First-principles data

tetragonal La5GaSn2 (#140); r2SCAN; largest atomic magnetic moment 0.35 μB; magnetisation μ0M 0.12 T; absolute value of the spin polarization at EF 44 %; energy advantage of parallel spin alignment over the best alternative arrangement 7 meV per magnetic atom
rhombohedral Zr3Co8Cu (#160); r2SCAN; largest atomic magnetic moment 1.71 μB; magnetisation μ0M 0.70 T; absolute value of the spin polarization at EF 49 %; energy advantage of parallel spin alignment over the best alternative arrangement 13 meV per magnetic atom
GdCrTeO6 (P-31c); r2SCAN+U; largest atomic magnetic moment 6.88 μB; magnetisation μ0M 0.00 T; energy advantage of parallel spin alignment over the best alternative arrangement -3 meV per magnetic atom
double perovskite Tb2NiMnO6; r2SCAN+U (remark: 4f moments left out); largest atomic magnetic moment 2.71 μB; magnetisation μ0M 0.53 T; energy advantage of parallel spin alignment over the best alternative arrangement 15 meV per magnetic atom
NaMnCl4 (P2/c); r2SCAN+rVV10; largest atomic magnetic moment 3.59 μB; magnetisation μ0M 0.00 T; energy advantage of parallel spin alignment over the best alternative arrangement -17 meV per magnetic atom
cubic Gd4Si3 (#220); r2SCAN (remark: the magnetic order is undecided); largest atomic magnetic moment 7.10 μB; magnetisation μ0M 0.00 T; absolute value of the spin polarization at EF 0.00 %; energy advantage of parallel spin alignment over the best alternative arrangement -15 meV per magnetic atom
monoclinic VS3 (#11); r2SCAN+rVV10; largest atomic magnetic moment 1.07 μB; magnetisation μ0M 0.00 T; energy advantage of parallel spin alignment over the best alternative arrangement -36 meV per magnetic atom
hexagonal CoIn (#191); revTPSS; largest atomic magnetic moment 1.28 μB; magnetisation μ0M 0.00 T; absolute value of the spin polarization at EF 0.00 %; energy advantage of parallel spin alignment over the best alternative arrangement -10 meV per magnetic atom
trigonal NbV5 (#164); r2SCAN; largest atomic magnetic moment 1.30 μB; magnetisation μ0M 0.00 T; absolute value of the spin polarization at EF 0.00 %; energy advantage of parallel spin alignment over the best alternative arrangement -63 meV per magnetic atom
trigonal Sc6O (#162); r2SCAN+rVV10; largest atomic magnetic moment 0.18 μB; magnetisation μ0M 0.00 T; absolute value of the spin polarization at EF 0.00 %; energy advantage of parallel spin alignment over the best alternative arrangement -5 meV per magnetic atom
hexagonal MnFeAl (#194); r2SCAN+rVV10; largest atomic magnetic moment 3.47 μB; magnetisation μ0M 1.74 T; absolute value of the spin polarization at EF 34 %; energy advantage of parallel spin alignment over the best alternative arrangement 18 meV per magnetic atom
orthorhombic EuAl2S4 (#70); r2SCAN (remark: the magnetic order is undecided); largest atomic magnetic moment 6.90 μB; magnetisation μ0M 0.51 T; energy advantage of parallel spin alignment over the best alternative arrangement 1 meV per magnetic atom
triclinic Cu3Mo2O8(OH)2 (#2); r2SCAN+U (remark: the magnetic order is undecided); largest atomic magnetic moment 0.69 μB; magnetisation μ0M 0.00 T; energy advantage of parallel spin alignment over the best alternative arrangement -2 meV per magnetic atom
hexagonal MnRu3 (#194); r2SCAN; largest atomic magnetic moment 3.27 μB; magnetisation μ0M 0.25 T; absolute value of the spin polarization at EF 4 %; energy advantage of parallel spin alignment over the best alternative arrangement 168 meV per magnetic atom
tetragonal CrTaO4 (#109); r2SCAN; largest atomic magnetic moment 2.40 μB; magnetisation μ0M 0.00 T; energy advantage of parallel spin alignment over the best alternative arrangement -3 meV per magnetic atom
NaGdTi2O6 (Pmn21); r2SCAN+U (remark: the magnetic order is undecided); largest atomic magnetic moment 6.87 μB; magnetisation μ0M 0.73 T; energy advantage of parallel spin alignment over the best alternative arrangement 0.0 meV per magnetic atom
double perovskite NiMnSc2O6; r2SCAN (remark: the magnetic order is undecided); largest atomic magnetic moment 2.39 μB; magnetisation μ0M 0.12 T; energy advantage of parallel spin alignment over the best alternative arrangement -13 meV per magnetic atom
Ba6YMn(BO3)6 (P-1); r2SCAN+U (remark: the magnetic order is undecided); largest atomic magnetic moment 3.42 μB; magnetisation μ0M 0.11 T; energy advantage of parallel spin alignment over the best alternative arrangement 0.0 meV per magnetic atom
tetragonal Fe4RhSn (#123); r2SCAN; largest atomic magnetic moment 3.12 μB; magnetisation μ0M 0.00 T; absolute value of the spin polarization at EF 0.00 %; energy advantage of parallel spin alignment over the best alternative arrangement -8 meV per magnetic atom
orthorhombic Mn3SiC (#63); r2SCAN; largest atomic magnetic moment 2.42 μB; magnetisation μ0M 1.58 T; absolute value of the spin polarization at EF 37 %; energy advantage of parallel spin alignment over the best alternative arrangement 57 meV per magnetic atom
rhombohedral ScFeCo2 (#166); r2SCAN; largest atomic magnetic moment 2.80 μB; magnetisation μ0M 1.05 T; energy advantage of parallel spin alignment over the best alternative arrangement 144 meV per magnetic atom
orthorhombic CuNiMnO4 (#74); r2SCAN+U; largest atomic magnetic moment 2.75 μB; magnetisation μ0M 0.66 T; absolute value of the spin polarization at EF 100 %; energy advantage of parallel spin alignment over the best alternative arrangement 9 meV per magnetic atom
orthorhombic Co5Al3 (#65); r2SCAN; largest atomic magnetic moment 2.22 μB; magnetisation μ0M 0.76 T; absolute value of the spin polarization at EF 83 %; energy advantage of parallel spin alignment over the best alternative arrangement 58 meV per magnetic atom
BiNiO(AsO4) (P-1); r2SCAN; largest atomic magnetic moment 1.66 μB; magnetisation μ0M 0.00 T; energy advantage of parallel spin alignment over the best alternative arrangement -7 meV per magnetic atom
orthorhombic CrZn5 (#65); r2SCAN; largest atomic magnetic moment 3.37 μB; magnetisation μ0M 0.00 T; absolute value of the spin polarization at EF 0.00 %; energy advantage of parallel spin alignment over the best alternative arrangement -57 meV per magnetic atom
orthorhombic MnCo3Ga2 (#65); r2SCAN; largest atomic magnetic moment 3.36 μB; magnetisation μ0M 0.00 T; absolute value of the spin polarization at EF 0.00 %; energy advantage of parallel spin alignment over the best alternative arrangement -28 meV per magnetic atom
LuVO3 perovskite; r2SCAN+U; largest atomic magnetic moment 1.52 μB; magnetisation μ0M 0.43 T; energy advantage of parallel spin alignment over the best alternative arrangement 5 meV per magnetic atom [experiment: ordered moment 1.2 μB (single crystal, for V, single-crystal neutron diffraction and spherical neutron polarimetry)]
NiTcSb2O6 (C2/c); r2SCAN+U (remark: the magnetic order is undecided); largest atomic magnetic moment 1.71 μB; magnetisation μ0M 0.00 T; energy advantage of parallel spin alignment over the best alternative arrangement -25 meV per magnetic atom
Mn7Pt9 (I4/mmm); r2SCAN; largest atomic magnetic moment 4.11 μB; magnetisation μ0M 0.21 T; absolute value of the spin polarization at EF 25 %; energy advantage of parallel spin alignment over the best alternative arrangement -164 meV per magnetic atom
orthorhombic La3AlSi2 (#63); r2SCAN+rVV10; largest atomic magnetic moment 0.08 μB; magnetisation μ0M 0.00 T; absolute value of the spin polarization at EF 0.00 %; energy advantage of parallel spin alignment over the best alternative arrangement -6 meV per magnetic atom
orthorhombic ScWO4 (#65); r2SCAN+U; largest atomic magnetic moment 0.45 μB; magnetisation μ0M 0.00 T; energy advantage of parallel spin alignment over the best alternative arrangement -2 meV per magnetic atom
tetragonal VMo2O6 (#136); r2SCAN+U+rVV10; largest atomic magnetic moment 1.13 μB; magnetisation μ0M 0.59 T; absolute value of the spin polarization at EF 100 %; energy advantage of parallel spin alignment over the best alternative arrangement 17 meV per magnetic atom